compound & space group & case & theory & remark & ionization energy [eV] & measured \\
\hline
zinc-blende ZnSe & F-43m & (110) surface, 8.0 Å film & PBE+D3 & - & 5.86 & ionisation energy = 6.82 eV ((110) face) \\
zinc-blende indium nitride (110) surface & - & 3.6 Å thin film & RPBE & - & 5.29 & - \\
CaAlAs (11-20) surface & P3m1, no. 156 & 9.9 Å thin film & DFT (PBEsol) & - & 3.72 & - \\
wurtzite aluminum phosphide (10-10) surface & - & 10.0 Å thin film & DFT (PBEsol) & - & 5.71 & - \\
LiNbO3-type lithium tantalate (11-20) surface & - & 10.4 Å thin film & r2SCAN+D3(BJ)-ATM & - & 7.24 & - \\
Ga6TeSe5 & Cm, no. 8 & sheet, layer count 1 & DFT (LDA) & doubtful & 5.56 & - \\
keatite (silica) & P43212, no. 96 & (001) slab, 4.6 Å thin film & PW91 & - & 6.28 & SiO2 (amorphous): ionisation energy = 9.4 eV \\
HfSSe & - & sheet & rev-vdW-DF2 & - & 5.77 & - \\